Calculated properties

Co3AsO8 in R-3m
functional: r2SCAN meta-GGA
a: 5.596 Å
c-axis length: 13.70 Å
volumetric mass density: 5.092 g/cm3
mean nearest-neighbour distance: 1.850 Å
min. O–1NN distance: 1.841 Å
largest O–ligand distance in the first coordination shell: 1.898 Å

silver copper sulfide in Cmcm, -2% equibiaxial strain in (001)
functional: r2SCAN meta-GGA
a: 3.857 Å
unit-cell edge length b: 6.630 Å
c-axis length: 8.422 Å
volumetric mass density: 6.275 g/cm3
mean nearest-neighbour distance: 2.291 Å
min. S–1NN distance: 2.212 Å
experiment: AgCuS (Cmcm): a = 4.06, b = 6.66, c = 7.99 Å (diffraction, on the paper's own axes); unstrained AgCuS (stromeyerite, Cmcm): density = 6.194 g/cm³ (X-ray density)